Calculated properties

With DFT-PBEsol, we obtain for MgYCsSe3 (Cmcm, orthorhombic) a mean atomic volume of 30.5 Å^3/atom.
With MACE-MPA-0+D3(BJ) (machine-learned potential), we obtain for PInO3 (Cmc21, orthorhombic) a mean atomic volume of 13.8 Å^3/atom.
Calculations on GaInNAs (Pmn21, orthorhombic) with HSEsol yield a mean atomic volume of 18.2 Å^3/atom.
With MACE-MPA-0 (machine-learned potential), we obtain for TlSbF4 (C2) (+2% biaxial strain in the (001) plane) a mean atomic volume of 24.0 Å^3/atom. When unstrained TlSbF4 (P21/c) is measured, the volume is 18.04 Å³/atom (diffraction).
Calculations on CuRhTe4 (P2/m, monoclinic) (-0.8% uniaxial strain along [100]) with DFT (r2SCAN) yield a mean atomic volume of 25.6 Å^3/atom.
Calculations on ordered ZnSe0.5Te0.5 (P3m1, trigonal) with MACE-MPA-0+D3(BJ) (machine-learned potential) yield a mean atomic volume of 25.6 Å^3/atom.
Calculations on TaPt (Cmcm) (-3% biaxial strain in the (010) plane) with DFT (r2SCAN) yield a mean atomic volume of 16.1 Å^3/atom.
Calculations on GaAu2BaGe (F222, orthorhombic) with HSE12s yield a mean atomic volume of 23.4 Å^3/atom.
Calculations on GaAl5SbAs5 (P3m1) with hybrid DFT (HSE06) yield a mean atomic volume of 24.0 Å^3/atom.
With AM05, we obtain for Zn2AlPN4 (I-4) a mean atomic volume of 10.4 Å^3/atom.
Calculations on Ti2HfO (Cmmm, orthorhombic) with OFR2 yield a mean atomic volume of 14.3 Å^3/atom.
With hybrid DFT (HSE06), we obtain for Co2SrGe2 (I4/mmm, tetragonal) a mean atomic volume of 17.2 Å^3/atom.